Calculated properties

calcium monoaluminate in #11 (+1.6% equibiaxial strain in (001)) was studied in HSE06+BSE, where its 589 nm refractive index with excitonic contributions included equals 1.847. In experiments on unstrained CaAl2O4 (P21/c), the refractive index is 1.643 (at 589 nm).

GaTaV in #74 (+0.5% equibiaxial strain in (100)) was studied in r2SCAN, where its DOS near EF (about ±0.2 eV) equals 0.680 states/eV per atom, its strain-induced change in total energy equals 0.818 meV per atom and its average in-plane normal stress (+ tensile, − compressive) equals 1.717 GPa.

K3RbMg4Bi4 in I4mm was studied in PBEsol, where its average volume per atom equals 34 Å3/atom.

Ag₂Ca₂La₂S₅Se in #8 was studied in r2SCAN, where its average electron effective mass equals 0.48 m0.

Ge₃InZn in #8 was studied in PET-OMAD-S (machine-learned potential), where its lowest optical phonon frequency at Γ (imaginary shown as negative) equals 30.30 cm⁻¹.

Within LDA, O₄SiSn in #65 is found to have a calculated min. direct gap of 2.359 eV.

Within r2SCAN+rVV10, chromous sulfide in #194 (remark: not the ground state) is found to have an average volume per atom of 16 Å3/atom. Experiment gives it a volume of 14.81 Å³/atom (diffraction).

Cu₂In₂NiPdZr₂ in #115 was studied in PBEsol, where its resistivity ρ at 300 K equals 31 micro-ohm cm.

Within r2SCAN, LiRbSe in #129 is found to have an average volume per atom of 27 Å3/atom.

Ba₂H₈PdPt in #12 was studied in r2SCAN, where its static εr equals 11.

CdHgS₂ in #122 (+0.5% equibiaxial strain in (100)) was studied in Stillinger-Weber (force field), where its average volume per atom equals 25 Å3/atom.

Within PBEsol, AgHf₂LiPd₂ in #38 is found to have an E_form of -0.4 eV per atom.

Within LDA, AlCuNi₂ in #123 is found to have a lowest optical phonon frequency at Γ (imaginary shown as negative) of 188.9 cm⁻¹.

zinc metasilicate in #221 was studied in HSE06, where its E_form equals -1.8 eV per atom. In experiments on ZnSiO3 (phase not stated), the formation enthalpy is -294.6 kcal/mol, or -2.555 eV/atom (298 K).

Within HSE06, AlAsB₂P₂ in #44 (under 7.5 GPa) is found to have a calculated band gap Eg of 0.8 eV.

Within HSE06, Si₉Sn in #82 (lattice fixed to that of GeSi₉) is found to have a calculated min. direct gap of 1.757 eV.

Within r2SCAN, Al₂InN₄Sc in #160 (+1.5% (0001) biaxial strain, out-of-plane dimension fixed) is found to have a mean nearest-neighbour distance of 2.160 Å, a d_min(Sc–first shell) of 2.213 Å and a longest Sc bond length in the first coordination shell of 2.228 Å.

zinc hexafluorostannate in #148 was studied in r2SCAN, where its static εr equals 6.

NaAg2InCl6 in R3 (-4.5% biaxial strain in the (0001) plane) was studied in HSE06, where its calculated band gap Eg equals 3.2 eV.

Li₄SSe₃ in #156 was studied in PBE0 (remark: without LO-TO splitting), where its highest Γ-point phonon frequency equals 378 cm⁻¹.

BaCuIn in P-6m2 was studied in HSE06, where its DOS near EF (about ±0.2 eV) equals 0.620 states/eV per atom, its ⟨vF⟩ equals 5.954 10⁵ m/s, its GH equals 11.46 GPa, its polycrystalline Young's modulus (Hill) equals 30.77 GPa, its elastic stiffness constant C11 equals 51.55 GPa and its elastic stiffness constant C12 equals 35.98 GPa.

Sc2O2S in P-3m1 was studied in N12, where its Debye temperature from elastic wave velocities equals 626.0 K.

Within SevenNet-l3i5 (machine-learned potential), InRuIrSn in Imm2 is found to have an average volume per atom of 17 Å3/atom.

Na₅PS in #123 was studied in PBEsol, where its bulk modulus B equals 29 GPa.